{"formula": "Hf2Ta2S5Se3", "sg": "P3m1", "case": "at 6 GPa", "xc": "DFT (LDA)", "D(E) averaged from about 0.4 eV below to about 0.4 eV above EF [states/eV per atom]": 0.353}
{"formula": "lithium molybdenum fluoride Li2MoF6", "sg": "P312", "case": "biaxially strained by -1% in the (0001) plane", "xc": "PET-OMat-S (machine-learned potential)", "average volume per atom [Å3/atom]": 11.7, "experiment": "unstrained Li2MoF6 (P42/mnm): volume 11.21 Å³/atom (diffraction)"}
{"formula": "Sc2S2Se", "sg": "Immm", "xc": "SCAN+rVV10", "electron effective mass [m0]": 0.47}
{"formula": "intermetallic FeCuGa2", "sg": "P4/mmm", "xc": "DFT-PBEsol", "total magnetic moment per atom [μB/atom]": 0.38}
{"formula": "Al4Ga2AsSb5", "sg": "Pmm2", "xc": "MACE-MPA-0 (machine-learned potential)", "E_form [eV atom⁻¹]": -0.20}
{"formula": "In4SbAs3Sn4S4", "sg": "R3m", "xc": "DFT-r2SCAN", "D(E) averaged from about 0.4 eV below to about 0.4 eV above EF [states/eV per atom]": 0.117}
{"formula": "Mg3Cu2In2", "sg": "R-3m", "xc": "r2SCAN+rVV10", "average volume per atom [Å3/atom]": 18.8}
{"formula": "Ga2AlP3", "sg": "Cm", "case": "Cm order with 39% unlike pairs", "xc": "PBEsol+D3(BJ)", "E_form [eV atom⁻¹]": -0.39}